Calculated properties

## GeHfO3 in Pm-3m, No. 221
LAK results
volume: 13.8 Å³/atom

## barium osmium gallium oxide (Ba2OsGaO6) in Fm-3m, No. 225
DFT-PBEsol results
remark: not the ground state
volume: 12.6 Å³/atom

## indium silver oxide (InAg3O2) in Cmme, No. 67, at 6 GPa
PET-OMat-S (machine-learned potential) results
volume: 16.7 Å³/atom

## ordered Ge0.75Sn0.25 in P3m1, No. 156
PET-MAD-S 1.6 (machine-learned potential) results
volume: 26.1 Å³/atom

## gold indium oxide (AuInO2) in P4mm, No. 99
PBE+D3(BJ) results
volume: 15.0 Å³/atom

## ordered AlP0.5As0.5 in R3m, No. 160, +1% biaxial strain in the (0001) plane
DFT-PBEsol results
volume: 22.0 Å³/atom

## CdHgAsBr in R3m, No. 160, -3.6% uniaxial strain along [0001]
DFT-PBEsol results
volume: 30.2 Å³/atom

## intermetallic WNi2Al in Fm-3m, No. 225, at 16 GPa
PET-OMAD-S (machine-learned potential) results
volume: 11.7 Å³/atom

## InGaP2 in P-4m2
PET-MAD-S 1.6 (machine-learned potential) results
volume: 22.9 Å³/atom

## rock-salt yttrium phosphide
DFT-PBE results
volume: 22.8 Å³/atom
measured: volume = 22.57 Å³/atom (diffraction)

## zinc-blende GaN in F-43m
PET-OMAD-S+D3(BJ) (machine-learned potential) results
volume: 11.2 Å³/atom
measured: GaN (P63mc): volume = 11.52 Å³/atom (diffraction)

## intermetallic Ti3Zn in Pmm2, No. 25, -0.75% biaxial strain in the (001) plane
DFT-PBEsol results
volume: 15.7 Å³/atom

## lead zinc telluride (PbZnTe2) in I4/mcm, No. 140, at 1 GPa
SevenNet-0 (machine-learned potential) results
volume: 28.8 Å³/atom

## beta-AgVO3 in Cm
PBE+U results
volume: 13.1 Å³/atom
measured: AgVO3 (C2/c): volume = 14.08 Å³/atom (diffraction)

## cobalt rhodium nickel phosphide (Co2RhNiP2) in P-62m, No. 189
DFT-PBE results
volume: 11.7 Å³/atom

## ordered Ga0.8Al0.2As0.6Sb0.4 in Cm, No. 8
DFT-PBE results
volume: 26.1 Å³/atom

## Ge3Hf3N8 in P-6, No. 174, +1% biaxial strain in the (0001) plane
DFT-PBEsol results
volume: 14.8 Å³/atom

## intermetallic Sc4HgPb in P-6m2, No. 187
DFT-PBE results
volume: 23.3 Å³/atom

## GeBi3SbTe7 in P3m1, No. 156
optB88-vdW results
volume: 33.8 Å³/atom

## ordered In0.5Ga0.5S in R3m, No. 160
PBE+D4 results
volume: 23.5 Å³/atom

## awaruite (Ni3Fe)
revPBE results
volume: 11.4 Å³/atom
measured: volume = 11.14 Å³/atom (diffraction)

## PdNiGeSi in Pmm2, at 1.5 GPa
optB86b-vdW results
volume: 13.8 Å³/atom

## EuPt3As in P4/nmm
PBE+U results
volume: 19.6 Å³/atom

## intermetallic MgZn2 in C2/m, No. 12
MACE-MPA-0 (machine-learned potential) results
volume: 16.8 Å³/atom
measured: MgZn2 (P63/mmc): volume = 16.23 Å³/atom (diffraction)

## intermetallic BaAg2Ga in R-3m, No. 166, +1.5% biaxial strain in the (0001) plane
PET-MAD-S 1.6 (machine-learned potential) results
volume: 26.8 Å³/atom

## niobium diantimonide (NbSb2) in C2/m, No. 12
DFT-PBEsol results
volume: 22.2 Å³/atom
measured: volume = 22.25 Å³/atom (130 K, diffraction)

## tungsten titanium silicide (WTi3Si4) in Pmm2, No. 25, -1% uniaxial strain along [001]
DFT-PBEsol results
volume: 14.5 Å³/atom

## Si3Ge5 in P-43m
SCAN results
volume: 21.7 Å³/atom

## ordered In0.25Ga0.75Se0.5S0.5 in P3m1, No. 156, +2% biaxial strain in the (0001) plane
DFT (LDA) results
volume: 23.9 Å³/atom

## intermetallic Zr3Mn3Bi2 in R32, No. 155, spins alternating (0001) planes
DFT-PBE results
volume: 19.8 Å³/atom

## HfPI in P3m1
DFT (LDA) results
volume: 25.2 Å³/atom

## delafossite AuAlO2 in R-3m, No. 166, at 6 GPa
PBE+D3 results
volume: 10.6 Å³/atom